Calculated properties

Calculations on EuCo2Si2 (No. 139) with DFT (PBE) yield a V/N of 15.4 Å3/atom.

With r2SCAN+U, we obtain for LiVSi2O6 (No. 60) a V/N of 10.4 Å3/atom. Measurements on LiVSi2O6 (C2/c) find a volume of 10.33 Å³/atom (diffraction).

Calculations on SmPd2Ge (No. 62) with r2SCAN meta-GGA yield a V/N of 18.8 Å3/atom.

Calculations on TlAg2CuTe2 (No. 12) with r2SCAN+rVV10 yield a V/N of 24.9 Å3/atom.

Calculations on HgSnBr2F4 (No. 119) with r2SCAN+rVV10 yield a V/N of 20.7 Å3/atom.

Calculations on Rb2V2OS2 (No. 139) with r2SCAN meta-GGA yield a V/N of 20.5 Å3/atom.

Calculations on YCu2Br6 (No. 12) with r2SCAN+rVV10 yield a V/N of 27.1 Å3/atom.

With r2SCAN+rVV10, we obtain for Be11C4N2 (No. 166) a V/N of 7.1 Å3/atom.

Calculations on MoPt2Zn (No. 123) (ISPIN = 1) with r2SCAN meta-GGA yield a V/N of 14.7 Å3/atom.

With r2SCAN meta-GGA, we obtain for CuFeCl4 (P-42c) a V/N of 24.7 Å3/atom.

With r2SCAN meta-GGA, we obtain for Cs2TlCuF6 (No. 12) a V/N of 18.6 Å3/atom.

Calculations on Ba3Al8 (No. 71) with r2SCAN meta-GGA yield a V/N of 27.7 Å3/atom.